Calculated properties

barium orthogermanate [Pnma] by r2SCANh, of the electrons alone, at long wavelengths -> optical birefringence 0.053, refraction index 1.833; vs experiment: refractive index 1.87 (orthorhombic, at 589 nm, greatest principal value)
cubic K3Bi [Fm-3m] by r2SCAN+rVV10 -> mean atomic volume 38.7 Å³ per atom; vs experiment: K3Bi (P63/mmc): volume 45.17 Å³/atom (diffraction)
(11-2)-oriented CsTaI6 surface [C2/c] by r2SCAN+rVV10 -> surface energy σ 0.20 J/m^2
ordered K0.5Na1.5C9F [P6/mmm] by DFT (r2SCAN) -> E_form -0.43 eV per atom
ZnIn2SnP4 [Pmn21], temperature: 300 by Boltzmann equation in r2SCAN+rVV10 -> isotropically averaged lattice contribution to the thermal conductivity at 300 K (vdW-corrected r2SCAN) 37.1 W/m·K, lowest principal lattice thermal conductivity at 300 K from the phonon Boltzmann equation with r2SCAN force constants 34.64 W/m·K, ratio of maximum to minimum directional lattice thermal conductivity at 300 K from the Boltzmann transport equation with the r2SCAN functional 1.12, ⟨Γ/ω⟩ (phonon BTE, r2SCAN, 300 K) 0.34 %, coherence fraction κ_C/(κ_P + κ_C) at 300 K from r2SCAN BTE calculations 0.26 %
NaAg3In4S8 [R-3m] by hybrid DFT (HSE06) -> calculated band gap 0.86 eV
Rb4KTlCd2Ga2Se8 [Pc] by hybrid DFT (HSE06) -> calculated band gap 2.62 eV
zinc silicon arsenide [Pna21] by r2SCAN+rVV10 -> mean atomic volume 21.3 Å³ per atom